PET-MAD-S 1.6 (machine-learned potential) gives LuWN3 (P2_1/m, monoclinic) a shear modulus (Hill average) of 39.84 GPa, a Young's modulus (Hill average) of 99.85 GPa, a Poisson's ratio (Hill average) of 0.253, a longitudinal speed of sound in a polycrystal of 3.638 km/s, a transverse speed of sound in a polycrystal of 2.092 km/s and an elastic Debye temperature of 282.9 K. HSE06 predicts that ordered In0.75Ga0.25As (R3m, rhombohedral) (constrained to the In3GaP4 lattice) has a calculated smallest direct gap of 0.809 eV. In experiments on unstrained In0.75Ga0.25As (alloy, F-43m), the band gap is 0.57 eV (13 K, photoluminescence). r2SCAN gives Zr2AlC MAX phase a resistivity from phonons at 300 K (in the basal plane) of 16.83 μΩ cm, a resistivity from phonons at 300 K (along c) of 76.80 μΩ cm, an electron-phonon coupling constant λ of 0.296 and an electrons' mean free path at 300 K of 8.688 nm. HSE06 gives Cu2CoSiS4 (Pc, monoclinic) (remark: not the ground state) a lowest optical phonon at the zone centre (negative if imaginary) of 68.49 cm⁻¹. PBEsol gives alpha-ditantalum carbide a lowest optical phonon at the zone centre (negative if imaginary) of 128.6 cm⁻¹. r2SCAN predicts that zinc dioxide (Pa-3, cubic) ((001) biaxial strain, ε = +1%) has a lowest optical phonon at the zone centre (negative if imaginary) of 128.9 cm⁻¹. HSE06+D3(BJ) gives Te2O3F2 (P-1, triclinic) ((001) biaxial strain, ε = +1%) a lowest optical phonon at the zone centre (negative if imaginary) of 77.01 cm⁻¹. r2SCAN predicts that NiCu2Al (I4/mmm, tetragonal) has a resistivity times mean free path, ρλ (in the basal plane) of 7.487 10⁻¹⁶ Ω m² and a resistivity times mean free path, ρλ (along c) of 6.492 10⁻¹⁶ Ω m².